We ran the learned potential PET-OMATPES, at its own relaxed structure and not DFT's on ScMnO4H2 (space group Fdd2, no. 43) and found that its equilibrium volume predicted by a machine-learned interatomic potential is 8.89 Å³ per atom, its MLFF-predicted E_form after MLFF relaxation is -2.225 eV/atom and its ML-potential decomposition energy (negative if stable, all structures relaxed with the same potential) is 32 meV per atom.
When α-RuP4 (space group P21/c, no. 14) is calculated with r²SCAN, the rigidity modulus is 115 GPa and the E-modulus is 277 GPa.
When zirconium tungsten boride (ZrWB2) (space group Amm2, no. 38) is calculated with GGA-PBE, the E_form is -0.6 eV/atom.
When sodium thallium selenide (NaTl3Se4) (space group P4/mcc, no. 124) is calculated with r²SCAN, the volume is 28 Å³ per atom.
We ran r²SCAN+rVV10 on RbVF3 (space group R-3m) and found that its magnetic moment is 0.0 μB/atom.
We ran GGA-PBE on ordered WTe1.5Se0.5 (space group R3m, no. 160) (compare: mixture) and found that its volume per atom (PBE) is 28.13 Å³ per atom and its formation energy (DFT-PBE) is -0.183 eV/atom.
When sodium titanium nitride (NaTi2N3) (space group Cmc21, no. 36) is calculated with r²SCAN, the volume is 13 Å³ per atom.
When europium lutetium copper telluride (EuLuCuTe3) (space group Cmcm, no. 63) is calculated with r²SCAN+rVV10, the volume is 28 Å³ per atom.
We ran HSE on β-MnS (space group F-43m) and found that its E_form is -1.2 eV/atom. Experiment gives it a formation enthalpy of -47.6 kcal/mol (β, sphalerite, 298 K).
We ran GGA-PBE on Hf2SiO6 (space group P-1, no. 2) (spin polarization neglected) and found that its volume is 11 Å³ per atom.
When TlWCl6 (space group Cm) is calculated with r²SCAN, the magnetic moment is 0.0 μB/atom.
When Mn3B (space group Cmcm) is calculated with r²SCAN, the mass per unit volume is 6.77 g/cm3, the decomposition energy ΔEd (compound minus competing phases) is 18 meV per atom, the atomization energy per atom is 4.19 eV/atom and the DOS at the Fermi level is 0.23 per eV per atom.
When SbAsO3 (space group P21/c, no. 14) is calculated with HSE, the computed smallest direct gap is 4.83 eV.
We ran r²SCANh on Na2PdH3 (space group Cmmm) and found that its magnetic moment is 0.0 μB/atom.
We ran r²SCAN+U on mullite-type Mn2YO5 and found that its magnetic moment is 0.0 μB/atom.
When uranium iridium boride (UIr3B2) (space group P6/mmm, no. 191) is calculated with GGA-PBE, the magnetic moment is 0.4 μB/atom.
We ran the free ion's multiplets on CeB2C2 (space group P4/mbm, no. 127) and found that its free-ion μ_eff of the f ion at 300 K is 2.6 Bohr magnetons.
We ran r²SCAN on rubidium potassium neptunium oxide (RbK2NpO4) (space group Pmna, no. 53) and found that its maximum magnetic moment on an individual atom is 1.65 Bohr magnetons and its absolute spin polarisation at the Fermi level is 29 %.
We ran vdW-DF3-opt2 on CuSeS (space group P213, no. 198) and found that its volume is 18 Å³ per atom.
We ran rev-vdW-DF2 on CuGeO3 (space group Cc, no. 9) and found that its E_form is -1.2 eV/atom.
We ran r²SCAN+U on Fe2CrTcO6 (space group P1) and found that its maximum magnetic moment on an individual atom is 3.84 Bohr magnetons, its spontaneous magnetization is 0.56 T and its lowest energy among non-FM spin configurations, referenced to FM is -114.7 meV per magnetic atom.
We ran r²SCAN on NaMnSO4F (space group C2/c, no. 15) and found that its magnetic moment is 0.0 μB/atom.
We ran r²SCAN+rVV10 on chalcopyrite AlAgSe2 (space group I-42d, no. 122) and found that its mass per unit volume is 5.01 g/cm3, its decomposition energy ΔEd (compound minus competing phases) is -40 meV per atom and its atomization energy per atom is 3.79 eV/atom. In experiments on AlAgSe2 (I-42d), the density is 5.07 g/cm³ (chalcopyrite, X-ray).
When lanthanum iron germanide (LaFeGe3) (space group I4mm, no. 107) (spin polarization neglected) is calculated with r²SCAN, the E_form is -0.4 eV/atom.
We ran r²SCANh on RbNa2AuO2 (space group Pnnm) and found that its volume is 19 Å³ per atom. As measured, it has a volume of 18.90 Å³/atom (diffraction).
When Ba2SnTe3 (space group Imm2) is calculated with r²SCAN+rVV10, the E_form is -1.4 eV/atom.
We ran r²SCAN+rVV10 on Fe3GaTe2 (space group P63/mmc) and found that its E_form is -0.1 eV/atom.
When CaGeN2 (space group I-42d, no. 122) is calculated with HSE, the computed smallest direct gap is 4.09 eV and the mass per unit volume is 4.44 g/cm3.
When Sc8Ni2Ru3Rh3 intermetallic (space group Pm-3m, no. 221) is calculated with r²SCAN, the E_form is -0.8 eV/atom.
We ran PBEsol+DMFT at 600 K, paramagnetic on lanthanum manganese oxide (LaMn7O12) (space group Im-3, no. 204) (double counting: following, kelvin: 600) and found that its band gap of the paramagnetic state from DMFT is 0.0 eV, its largest long-lived local moment along one axis in paramagnetic DMFT is 4.0 Bohr magnetons and its max. local √⟨m_z²⟩ (DMFT) is 4.03 Bohr magnetons.
We ran r²SCAN on nickel aluminum silicide (Ni3Al6Si) (space group Fmm2, no. 42) and found that its rigidity modulus is 79 GPa and its E-modulus is 197 GPa.
We ran HSEsol on potassium magnesium thallium arsenide (KMgTlAs2) (space group I-4m2, no. 119) and found that its E_form is -0.4 eV/atom.